SCAN+rVV10 predicts that Ta2PdTe6 (C2/m) has a N(E) within ~0.4 eV of E_F of 0.277 states/eV per atom.
r2SCAN gives Cd on the Ag site (Cd_{Ag}) (5-fold site) in Al4InAg3La2 (P-4m2) (substitution level 1/12) a substitutional energy of 0.1 eV.
PBEsol gives a (110) film of TiTa2Ru4Al (about 9 Å thick, with Ga for the outermost Al) an electron work function of 4.6 eV.
r²SCAN+D3(BJ)-ATM gives the (010) surface of Sr2GeO4 (Fddd) (10.4 Å film) an ionisation energy of 5.4 eV.
r2SCAN gives Ga on the Au site (Ga_{Au}) (next to 12 Au) in Au7Rh (Fm-3m) (substitution level 1/28) an a-axis lattice constant of 8.154 Å, an avg. dopant–NN distance (12 neighbors) of 2.856 Å and a volumetric strain based on volume per atom of -0.394 %.
PET-MAD-S 1.6 (machine-learned potential) predicts that Ru2VNb (110) (P4/mmm) (film 6.2 angstroms in thickness) has a surface formation energy of 2.8 J/m2.
LDA predicts that TiPSe (100) (Immm) (film 10.0 angstroms in thickness) (remark: doubtful: it includes the strain energy of another functional's geometry) has a surface formation energy of 1.5 J/m2.
PET-OMAD-S (machine-learned potential) gives B3 AlAs a formation energy from the elements of -0.4 eV atom⁻¹. Measurements on it find a formation enthalpy of -120 kJ/mol (298 K, thermochemical tables).